DFT results

* Al2TiLuO6 (space group P4/mmm, tetragonal), under 6 GPa: DFT (LDA) average DOS within approximately ±0.2 eV of the Fermi level 0.324 states/eV per atom, electron spin polarization in an energy window around E_F 95.07 %, maximum site-projected spin moment 0.940 μ_B
* V2ZrN3 (space group I4/mmm, tetragonal): DFT-PBE density ρ 6.425 g/cc, average distance from each atom to its closest neighbor 2.025 Å, lattice constant a 3.057 Å, c lattice constant 13.00 Å, average distance from the V site to its 6 nearest neighbors 2.160 Å
* ZnCd2MgTe4 (space group Cm, monoclinic): DFT-PBE minimum optical phonon frequency ω_min at the Γ point (imaginary modes negative) 27.86 cm⁻¹
* PdCo3 (space group P-3m1, trigonal), +3% strain applied along the [0001] axis: DFT-PBEsol lattice constant a 2.543 Å, c lattice constant 33.66 Å, density ρ 9.982 g/cc, average distance from each atom to its closest neighbor 2.487 Å, minimum first-shell distance around Co 2.442 Å, maximum first-shell Co–neighbour separation r_max 2.674 Å
* ordered AlP0.75As0.25 (space group R3m, rhombohedral): GFN1-xTB (tight binding) cell volume per atom 21.5 A^3/atom
* SiO2 (space group P3121), +3.6% biaxial strain in the (0001) plane, other dimensions held: DFT-r2SCAN (remark: without LO-TO splitting) highest Γ-point phonon frequency 1173 cm⁻¹ [lab value: unstrained SiO2 (P3221): highest zone-centre phonon 1157 cm⁻¹ (1.5 K, infrared reflectivity fit)]
* B2 TiRu (space group Pm-3m, cubic): DFT-PBE bulk modulus B_0 215 GPa
* AlGaP2 (space group P3m1): DFT-PBE directionally averaged hole effective mass (harmonic mean) 0.312 m_0
* In5P2Sb3 (space group R3m): DFT-PBE formation energy per atom -0.11 eV/atom
* MoSeTe (space group P-6m2, hexagonal), (0001) plane strained biaxially by -3%: DFT (LDA) (remark: doubtful: the gap is so narrow that the bands may be crossed or inverted) calculated E_gap 0.13 eV
* Bi2NdLa (space group R-3m, rhombohedral), (0001) plane strained biaxially by +1.5%: DFT-PBE lattice strain Δd/d_0 of the (0001) planes -1.685 %
* Rb2K3Cl5 (space group C2/m): PBE0@PBE calculated min. direct gap 7.415 eV
* ordered Hf0.5Zr0.5O2 (space group P21/m, monoclinic), (001) plane strained biaxially by -2%: DFT-PBEsol calculated min. direct gap 4.138 eV
* MgZnSe2 (space group P3m1), +1.6% biaxial strain in the (0001) plane: DFT-PBE strain energy E_s 3.467 meV atom⁻¹, average in-plane stress (tensile positive) 1.419 GPa
* ordered In0.5Al0.5N (space group R3m, rhombohedral): DFT (LDA) CBM effective mass 0.13 m_0
* PtCu4 (space group R-3m), +0.5% biaxial strain in the (0001) plane: rSCAN average DOS within approximately ±0.2 eV of the Fermi level 0.325 states/eV per atom
* ZrSe2 (space group Pca21), at 7.5 GPa: DFT-r2SCAN calculated E_gap 0.73 eV [lab value: ZrSe2 (P-3m1) at ambient pressure: band gap 1.18 eV]
* SnO, sheet, +1% biaxial strain in its plane: vdW-DF-cx strain energy E_s 0.636 meV atom⁻¹, mean in-plane 2D stress (positive = tensile) 0.450 N/m
* Mg2C2O3Se3 (space group C2, monoclinic), same cell size and shape as Mg2C2O3S3: PBE0@PBE calculated min. direct gap 4.241 eV
* cubic SbNa3: DFT-PBE calculated E_gap 0.39 eV [lab value: SbNa3 (hexagonal, Na3As type, P63/mmc): band gap 1.1 eV (n-type)]
* SbF3 (space group Pm-3m): PET-MAD-S 1.6 (machine-learned potential) minimum optical phonon frequency ω_min at the Γ point (imaginary modes negative) -277.5 cm⁻¹
* ordered W0.5Mo0.5S2, 2D slab, uniaxial strain of +0.75% parallel to the shortest primitive vector: DFT-PBE IP 5.81 eV
* CsCl-type AgCd: DFT-PBEsol density ρ 10.12 g/cc, average distance from each atom to its closest neighbor 2.864 Å, lattice constant a 3.307 Å, average distance from the Cd site to its 8 nearest neighbors 2.864 Å [lab value: a = 3.33 Å (β', CsCl type, 298 K)]
* Co2CaSi4O12 (space group C2, monoclinic): DFT-r2SCAN density ρ 3.619 g/cc, average distance from each atom to its closest neighbor 1.690 Å, lattice constant a 9.632 Å, length of lattice vector b 8.736 Å, c lattice constant 5.266 Å, conventional unit-cell parameter β 106.8 deg